Computed values

InTi4N3 [P63/mmc], (10-10) surface by DFT-r2SCAN → work function 3.4 eV
trigonal HfTi2N3(01-12) slab [#164] by DFT-r2SCAN → work function 2.5 eV
orthorhombic Nb2C (niobium subcarbide) [#60], (102) facet by DFT-r2SCAN → work function 4.4 eV
CsCl-type GdAl(310) slab [#221] by DFT-r2SCAN → work function 3.2 eV
orthorhombic Y3Ge4(114) slab [#63] by DFT-r2SCAN → work function 3.6 eV
monoclinic Cr3Te4(20-1) slab by DFT-r2SCAN → work function 4.8 eV [measured: Cr3Te4 (C2/m): work function 5.49 eV (film, 7 nm, synchrotron photoemission)]
BaRhIn3Sn [Pmma], (012) surface by DFT-r2SCAN → work function 3.7 eV
Zr2GeAs3 [P-4m2], (001) surface by DFT-r2SCAN → work function 5.3 eV
orthorhombic SrCu4Si2(131) slab [#65] by DFT-r2SCAN → work function 4.0 eV
monoclinic Fe8Co2Si(101) slab [#12] by DFT-r2SCAN → work function 4.0 eV
orthorhombic Hf2ZrGaC(010) slab [#63] by DFT-r2SCAN → work function 4.8 eV
orthorhombic Y3Cu2Ga9(123) slab [#71] by DFT-r2SCAN → work function 4.2 eV
tetragonal Ba2MnZn2Sb2O2(103) slab [#139] by DFT-r2SCAN → work function 2.7 eV
Nb3GaC2 [P63/mmc], (10-10) surface by DFT-r2SCAN → work function 3.9 eV
orthorhombic Th3Cd2C(041) slab [#65] by DFT-r2SCAN → work function 3.1 eV
orthorhombic Sc2GaP(111) slab [#63] by DFT-r2SCAN → work function 4.0 eV
triclinic Ag3ZnIn(11-1) slab [#2] by DFT-r2SCAN → work function 4.3 eV
tetragonal Fe2Co3(110) slab [#139] by DFT-r2SCAN → work function 4.9 eV
orthorhombic LiSc2O3(010) slab [#65] by DFT-r2SCAN → work function 1.3 eV
trigonal Ti2Nb3Mo4(11-22) slab [#164] by r²SCAN+rVV10 → work function 3.8 eV
monoclinic Hg8In(111) slab [#12] by r²SCAN+rVV10 → work function 4.3 eV
orthorhombic Li4MgHg3(101) slab [#71] by DFT-r2SCAN → work function 3.1 eV
orthorhombic ZrTi2Sb(111) slab [#63] by DFT-r2SCAN → work function 3.6 eV
orthorhombic CuSnON(110) slab [#26] by DFT-r2SCAN → work function 5.4 eV